Calculated properties

K2NaRhI4Br2 (space group C2/m) was studied in DFT-LDA, where its atomic volume equals 33.0 A^3/atom.
Within HSE, Rb2CsRhF6 (space group Fm-3m) is found to have an atomic volume of 21.1 A^3/atom.
Within r²SCAN, Au4Ba2GaIn2Zn (space group C222, no. 21) (+1% equibiaxial strain in (001)) is found to have an atomic volume of 24.8 A^3/atom.
Ba3Pd3Zn3GaSi2 (space group Cm) was studied in r²SCAN, where its atomic volume equals 23.8 A^3/atom.
Mg3Ag2In (space group P4/mmm) was studied in r2SCAN+SOC, where its atomic volume equals 19.5 A^3/atom.
Ni2CuIn (space group P4/mmm) was studied in SevenNet-0 (machine-learned potential), where its atomic volume equals 13.3 A^3/atom.
Within PET-OMAD-S (machine-learned potential), Sr2SeTe (space group R-3m) is found to have an atomic volume of 32.8 A^3/atom.
O8PSr3V (space group R3m, no. 160) (at 2.5 gigapascals) was studied in PBE0, where its atomic volume equals 13.1 A^3/atom.
Within r2SCAN+rVV10, zinc telluride (ZnTe) (space group P-3m1, no. 164) is found to have an atomic volume of 28.3 A^3/atom. Experimentally, ZnTe (F-43m) has a volume of 28.22 Å³/atom (diffraction).
Mg2HgZn2Te5 (space group R3m) (at 2 GPa) was studied in PBEsol+D3(BJ), where its atomic volume equals 29.1 A^3/atom.
1T-HfS2 (space group P-3m1) (at 2 GPa) was studied in r2SCAN+D3(BJ), where its atomic volume equals 21.2 A^3/atom.
Within mBEEF, InRh2Zn (space group P4/mmm, no. 123) (-1% equibiaxial strain in (110)) is found to have an atomic volume of 14.6 A^3/atom.
ordered Si0.25Ge0.75O2 (space group P-4, no. 81) was studied in GGA-PBEsol, where its atomic volume equals 15.7 A^3/atom.
Within r²SCAN, Ba4TeS3 (space group Pm-3m) is found to have an atomic volume of 36.1 A^3/atom.
Within r2SCAN+rVV10, O5SeTi6 (space group P-62m, no. 189) (+2% equibiaxial strain in (10-10)) is found to have an atomic volume of 11.1 A^3/atom.
Hf2RhZr (space group P4/mmm, no. 123) (uniaxial strain ∥ [110]: -1.6%) was studied in HSEsol+SOC, where its atomic volume equals 19.2 A^3/atom.
Within r²SCAN, AuGa3Mg3Pt2 (space group P-62m, no. 189) is found to have an atomic volume of 17.3 A^3/atom.
delta-Ni2Al3 (space group P-3m1) was studied in HSE, where its atomic volume equals 13.5 A^3/atom.
Within optB88-vdW, ordered Sn0.5Ge0.5Se2 (space group C2/m, no. 12) is found to have an atomic volume of 25.7 A^3/atom.
Within BEEF-vdW, HfZr2MoN4 (space group Pmmm) is found to have an atomic volume of 11.6 A^3/atom.
GaAlAsSb (space group Pmc21) (+0.5% biaxial strain in the (100) plane) was studied in PET-MAD-S 1.6+D3(BJ) (machine-learned potential), where its atomic volume equals 25.7 A^3/atom.
Within optPBE-vdW, Br2Fr2K2O (space group I4/mmm, no. 139) is found to have an atomic volume of 37.5 A^3/atom.
Within GGA-PBEsol, InNb4Pd (space group P2/m, no. 10) is found to have an atomic volume of 17.4 A^3/atom.
O3PdRa (space group P63mc, no. 186) was studied in r²SCAN, where its atomic volume equals 15.8 A^3/atom.